Simulation summary

Lu [P63/mmc], no spin
functional: DFT (r2SCAN)
V/N: 29.0 Å3/atom
measured: Lu (P63/mmc): volume 29.50 Å³/atom (diffraction)

PdTi3Zn2 [Pmmm, orthorhombic]
functional: DFT (r2SCAN)
V/N: 15.4 Å3/atom

Al2OY4 [I4/mmm, tetragonal]
functional: DFT (r2SCAN)
V/N: 24.1 Å3/atom

zincblende HgSe [F-43m, cubic]
functional: HSEsol
V/N: 28.4 Å3/atom
measured: volume 28.07 Å³/atom (diffraction)